First-principles data

[PBE+D3(BJ)] Al2NP in P3m1, trigonal: calculated band gap = 0.00 eV
[PBE] tetragonal BaNi2As2 in I4/mmm: unit-cell parameter a = 4.152 Å, c = 11.89 Å, calculated density = 6.552 g/cm3, mean distance to the closest neighbouring atom = 2.586 Å, minimum first-shell distance around As = 2.367 Å, longest As bond length in the first coordination shell = 2.367 Å [expt.: a = 4.142 Å]
[rVV10] SbNiS3 in C2/m, monoclinic: unit-cell parameter a = 6.784 Å, lattice constant b = 10.76 Å, c = 6.094 Å, calculated density = 4.542 g/cm3, mean distance to the closest neighbouring atom = 2.389 Å, interaxial angle β in the conventional cell = 114.5 deg
[PET-OMat-S (machine-learned potential)] Ba2MnFeO6 in P4/mmm, tetragonal: mean atomic volume = 13.0 Å³ per atom
[PBEsol] BCT-ZnO, uniaxial strain ∥ [001]: +2%: calculated minimum direct energy gap = 0.690 eV [expt.: unstrained ZnO (P63mc): band gap = 3.34 eV]
[LDA] Al3GaH12 in R-3m, rhombohedral: polycrystalline shear modulus in the Voigt-Reuss-Hill approximation = 32.60 GPa, Hill-averaged Young's modulus = 74.55 GPa, elastic stiffness coefficient c11 = 79.88 GPa, elastic stiffness coefficient c12 = 13.05 GPa, elastic stiffness coefficient c13 = 9.90 GPa
[PET-OMat-S (machine-learned potential)] NbZr3N4 in Cmmm: E_form = -1.60 eV/atom
[PBE] Al3AsSb2 in Imm2 (remark: without LO-TO splitting): highest Γ-point phonon frequency = 332 cm^-1
[PBEsol] α-WO3 in P4/nmm, tetragonal (remark: without LO-TO splitting): highest Γ-point phonon frequency = 1036 cm^-1
[PBE0@PBE] α-ZrNBr, same cell size and shape as ZrNI: calculated minimum direct energy gap = 3.724 eV
[PBE] Ta3Pt3Ge2Si in P-6, on the lattice of Ta3Co3Ge2Si: DOS at the Fermi level = 0.659 states/eV per atom
[r2SCAN] SrCaRu2O6 in I-42m, tetragonal, (001)-plane biaxial strain: -0.8%: strain component in the direction normal to (001) = 0.606 %
[HSE06@PBE] Cs2Ge2Br3I3 in Pmmm, orthorhombic, P = 1 GPa: calculated band gap = 0.92 eV
[PET-OMAD-S (machine-learned potential)] Ti2NbW3Al10 in P4mm, tetragonal, (110)-plane biaxial strain: +3%: energy relative to the unstrained structure = 26.03 meV per atom, mean biaxial stress (tension positive) = 8.577 GPa
[PBEsol] LaAlO3 in Imma, orthorhombic: calculated density = 6.583 g/cm3, mean distance to the closest neighbouring atom = 2.010 Å, unit-cell parameter a = 5.339 Å, lattice constant b = 7.539 Å, c = 5.362 Å, shortest Al nearest-neighbor distance = 1.899 Å [expt.: LaAlO3 (perovskite, R-3c): density = 6.532 g/cm³ (from unit-cell volume)]
[SevenNet-0 (machine-learned potential)] InGaN2 in P3m1: mean atomic volume = 13.9 Å³ per atom
[SevenNet-l3i5 (machine-learned potential)] CdGeTi2O6 in R3, rhombohedral, same cell size and shape as MgGeTi2O6: lowest Γ-point phonon frequency excluding acoustic modes (imaginary reported as negative) = 97.76 cm^-1
[SevenNet-l3i5 (machine-learned potential)] Ti4CoNiCu2 in P4mm, tetragonal, (110)-plane biaxial strain: +3.6%: energy relative to the unstrained structure = 30.34 meV per atom, mean biaxial stress (tension positive) = 8.901 GPa
[PET-MAD-S 1.6 (machine-learned potential)] InGaTe3 in P63/mmc: E_form = -0.18 eV/atom
[PBEsol] PbV2O6 in Pnma, orthorhombic: longest O bond length in the first coordination shell = 2.043 Å
[rev-vdW-DF2] BAs in P63/mmc, hexagonal (remark: doubtful): c = 7.448 Å
[PBEsol] Ga2AlBN4 in P3m1, at 8 GPa: volumetric change = -3.417 %
[optB88-vdW] β-Sn in I41/amd: DOS within ~0.2 eV of EF = 0.477 states/eV per atom, mean magnitude of the group velocity on the Fermi surface = 12.65 10⁵ m/s
[PET-OMat-S (machine-learned potential)] CaMnSSe in Cm, -1.6% uniaxial strain along [100]: mean atomic volume = 21.6 Å³ per atom
[PBEsol] PbCuSe2 in P4/mmm, tetragonal: mean atomic volume = 22.4 Å³ per atom
[PBEsol] In2GaAlN4 in P3m1, +2.4% uniaxial strain along [0001]: energy relative to the unstrained structure = 6.093 meV per atom, uniaxial stress (tension positive) = 6.477 GPa
[rigid-ion Morse (force field)] SrCaO2 in Pnma: polycrystalline shear modulus in the Voigt-Reuss-Hill approximation = 32.69 GPa, Hill-averaged Young's modulus = 86.48 GPa, ν (Hill average) = 0.323, longitudinal wave velocity of the polycrystalline aggregate = 5.479 km s⁻¹, polycrystalline transverse sound velocity = 2.802 km s⁻¹, elastic-constant Debye temperature TD = 371.5 K
[PET-MAD-S 1.6+D3(BJ) (machine-learned potential)] 21R-SiC in R3m, +1.5% uniaxial strain along [0001]: energy relative to the unstrained structure = 3.437 meV per atom, uniaxial stress (tension positive) = 7.229 GPa
[PBE] Pd2Si in Fm-3m, +0.5% biaxial strain in the (001) plane (remark: without LO-TO splitting): highest Γ-point phonon frequency = 309 cm^-1
[PBE] SnSe2, sheet: ionization potential (IP) = 6.05 eV
[MACE-MPA-0 (machine-learned potential)] La2GaAlSe6 in C2/m (remark: doubtful: it relaxed to a cell whose proportions differ from the given one's by over 8%; without LO-TO splitting): highest Γ-point phonon frequency = 307 cm^-1
[PBE+D3] Al2AsSb in R3m, rhombohedral, (0001)-plane biaxial strain: -0.75%: mean atomic volume = 26.2 Å³ per atom